formula & space group & case & method & result & observed \\
\hline
Co2YCaC2 & P-4m2, tetragonal & double counting: fixed, bands: r2scan, kelvin: 600 & r²SCAN+DMFT at 600 K with a fixed double counting, paramagnetic & DMFT spectral gap in the paramagnetic state 0.0 eV; maximum persistent local magnetic moment along one axis in the paramagnetic state (DMFT) 0.66 Bohr magnetons; maximum DMFT instantaneous local moment √⟨m_z²⟩ 1.49 Bohr magnetons & - \\
KBa2SrCrTiRu2O12 & P21/m & - & r²SCAN, by a search for non-collinear orders & total magnetic moment allowing for noncollinear order 0.00 μB per formula unit & - \\
lithium manganese(III) oxide & P21/c, monoclinic & - & r²SCAN+U & maximum atomic magnetic moment μ_max 3.31 Bohr magnetons; magnetisation μ_0M 0.00 T; energy of the lowest non-ferromagnetic order relative to the ferromagnetic state -22.3 meV per magnetic atom & LiMnO2 (Pmmn): ordered moment = 3.69 μB (for Mn, at 11 K, by neutron diffraction, on a powder) \\
Ag6VBa & C2/m, monoclinic & - & r2SCAN & average volume per atom 21.1 Å3/atom & - \\